At the r²SCAN level, ScTaO4 (I41/a) shows an electron effective mass m* of 1.66 m0.
At the optB86b-vdW level, tetragonal MnHg2S3 (I-4m2, No. 119) shows a net magnetization of 0.00 μB/atom.
According to GGA-PBEsol, Ti4Al2CN (P-3m1) (-2.4% biaxial strain in the (10-10) plane) has a unit-cell parameter c of 13.23 angstrom, a crystallographic density Dx of 4.407 g/cm³, a mean nearest-neighbour (NN) spacing of 2.231 angstrom, a shortest C nearest-neighbour distance of 2.059 angstrom, a longest C–neighbour distance in the first coordination sphere of 2.089 angstrom and an out-of-plane strain normal to (10-10) of 1.270 %. In experiments on unstrained Ti2AlC0.5N0.5 (alloy, hexagonal, P63/mmc), the density is 4.2 g/cm³ (polycrystal, experimental density).
According to GGA-PBEsol, hexagonal Co2PdNi (P-6m2, No. 187) has a D(E) averaged from about 0.2 eV below to about 0.2 eV above EF of 1.073 states/eV per atom, a ⟨vF⟩ of 3.028 10⁵ m/s, a spin polarization around the Fermi energy of -69.47 % and a maximum site-projected spin moment of 1.872 μB.
According to SevenNet-0 (machine-learned potential), Pb2ZrHfO6 (Pmm2) (remark: without LO-TO splitting) has a highest Γ-point phonon frequency of 691 cm-1.
At the LDA level, wurtzite CdSe (P63mc, No. 186) (sheared by +2.25% between the [11-20] and [1-100] axes) shows a calculated E_gap of 0.42 eV. In experiments on CdSe (P63mc), the band gap is 1.75 eV (n-type).
According to rev-vdW-DF2, hexagonal WReS2Te2 (P-6m2, No. 187) has a D(E) averaged from about 0.2 eV below to about 0.2 eV above EF of 0.326 states/eV per atom.
At the LDA level, rutile-type TaO2 (under biaxial strain of +0.5% in the (001) plane) shows a D(E) averaged from about 0.2 eV below to about 0.2 eV above EF of 0.377 states/eV per atom.
According to GGA-PBE, hexagonal Co2PI (P-6m2, No. 187) (P = 15 GPa) has a V/N of 14.3 Å³/atom.
According to PET-OMat-S (machine-learned potential), SnGe7 (Cm) has a ΔHf of 0.03 eV/atom.
According to r²SCAN, orthorhombic TaTiWMo (Pmmn, No. 59) (uniaxial strain ∥ [100]: +1.5%) has a longest Ta–neighbour distance in the first coordination sphere of 2.807 angstrom and an average lateral strain of -0.511 %.
At the LDA level, orthorhombic Ba2ZnBiSb (Ima2, No. 46) (under biaxial strain of -1.2% in the (100) plane) shows a calculated minimum direct band gap of 0.373 eV.
At the PBE+D3(BJ) level, TiMo2TaS8 (P3m1) shows a crystallographic density Dx of 5.236 g/cm³, a mean nearest-neighbour (NN) spacing of 2.422 angstrom, a lattice parameter along the a axis of 3.224 angstrom, a unit-cell parameter c of 23.86 angstrom and an average distance from the Ta site to its 6 nearest neighbors of 2.451 angstrom.
According to SevenNet-l3i5 (machine-learned potential), rhombohedral ordered Hf0.8Ti0.2N (R-3m, No. 166) has a softest optical mode frequency at q = 0 (negative if unstable) of 69.20 cm-1.
According to MACE-MPA-0 (machine-learned potential), LiNbO3-type InFeO3 (remark: not the ground state) has a V/N of 11.9 Å³/atom. In experiments on InFeO3 (P63/mmc), the volume is 11.67 Å³/atom (296 K, diffraction).
According to r²SCAN, cubic BaSn3 (Pm-3m, No. 221) (remark: doubtful) has a D(E) averaged from about 0.2 eV below to about 0.2 eV above EF of 0.357 states/eV per atom and a ⟨vF⟩ of 5.440 10⁵ m/s.
At the GGA-PBE level, LaAg2 (P6/mmm) (remark: without LO-TO splitting) shows a highest Γ-point phonon frequency of 153 cm-1.
According to GFN1-xTB (tight binding), rock-salt PbSe (Fm-3m, No. 225) (under biaxial strain of -1% in the (111) plane) has a strain energy per atom of 1.429 meV atom⁻¹ and an average in-plane stress (tensile positive) of -0.895 GPa.
At the PET-OMat-S (machine-learned potential) level, hexagonal LaNi3Sn2 (P6/mmm, No. 191) shows a bulk modulus B0 of 102 GPa.
According to GGA-PBEsol, rhombohedral CdZnSSe (R3m, No. 160) has an electron effective mass m* of 0.10 m0.
According to MACE-MPA-0 (machine-learned potential), Ba2TiNbO6 (P4/mmm) has a V/N of 13.8 Å³/atom.
According to r²SCAN, half-Heusler LuPtBi (F-43m) has a V/N of 24.2 Å³/atom.
At the SCAN level, a 2D form of W2MoSe6 (at the lattice parameters of W2MoS6) shows a CBM depth below vacuum of 3.63 eV.
At the GGA-PBEsol level, orthorhombic AgGaTe2 (Ama2, No. 40) shows a D(E) averaged from about 0.4 eV below to about 0.4 eV above EF of 0.164 states/eV per atom and a relative energy E_rel (reference: I-42d ordering) of 46.08 meV atom⁻¹.
At the PBE0 level, Na6SbBi (P-6m2) (+2% uniaxial strain along [0001]) shows a calculated minimum direct band gap of 1.126 eV.
At the PET-OMat-S (machine-learned potential) level, monoclinic GeSi2N4 (P21/m, No. 11) (+1% biaxial strain parallel to (100), zero out-of-plane strain) shows a strain energy per atom of 3.512 meV atom⁻¹ and an average in-plane stress (tensile positive) of 4.907 GPa.
At the GGA-PBE level, monoclinic KAu3S2 (C2/m, No. 12) (uniaxial strain ∥ [001]: +2.25%) (remark: doubtful) shows a reciprocal of the direction-averaged inverse hole effective mass of 2.074 m0.
According to rSCAN, TlCl (Fm-3m) has a calculated E_gap of 2.58 eV. Experiment gives TlCl (cubic, Pm-3m) a band gap of 3.2 eV.
At the MACE-MPA-0 (machine-learned potential) level, tetragonal PtCu3As2 (P-4m2, No. 115) (remark: without LO-TO splitting) shows a highest Γ-point phonon frequency of 202 cm-1.
At the GGA-PBEsol level, a 2D form of GeSiCS (remark: doubtful) shows a VBM depth below vacuum of 3.83 eV.
At the GGA-PBE level, trigonal Mg2ZnO3 (P-3m1, No. 164) (uniaxial strain ∥ [0001]: -1%) shows a V/N of 9.7 Å³/atom.
According to GGA-PBE, orthorhombic Pt3Zn3SiSn (Amm2, No. 38) has a crystallographic density Dx of 12.02 g/cm³, a mean nearest-neighbour (NN) spacing of 2.611 angstrom, a lattice parameter along the a axis of 4.229 angstrom, a b-axis lattice constant of 7.313 angstrom, a unit-cell parameter c of 8.294 angstrom and an average distance from the Si site to its 10 nearest neighbors of 2.750 angstrom.